## rhombohedral Zr3ON (R32)
SevenNet-0 (machine-learned potential) results
remark: without LO-TO splitting
highest Γ-point phonon frequency: 459 cm⁻¹

## tetragonal AlHf2 (I4/mmm)
HSE06 results
remark: without LO-TO splitting
highest Γ-point phonon frequency: 267 cm⁻¹

## hexagonal RbIF2 (P63/mmc)
PET-MAD-S 1.6 (machine-learned potential) results
remark: without LO-TO splitting
highest Γ-point phonon frequency: 482 cm⁻¹

## rhombohedral PbLu2Br2 (R-3m)
rVV10 results
remark: without LO-TO splitting
highest Γ-point phonon frequency: 145 cm⁻¹

## kesterite ZnAg2GeS4 (I-4)
HSE06 results
remark: without LO-TO splitting
highest Γ-point phonon frequency: 381 cm⁻¹

## hexagonal chromium diarsenide (CrAs2) (P-6m2)
WC results
remark: without LO-TO splitting
highest Γ-point phonon frequency: 346 cm⁻¹

## FeMn2Pt (P4/mmm)
PET-OMat-S (machine-learned potential) results
remark: without LO-TO splitting
highest Γ-point phonon frequency: 244 cm⁻¹

## delafossite CoPdO2, +1.5% uniaxial strain along [0001]
r2SCAN results
remark: without LO-TO splitting
highest Γ-point phonon frequency: 691 cm⁻¹
experiment: unstrained CoPdO2 (delafossite, R-3m): highest zone-centre phonon 730 cm⁻¹ (single crystal)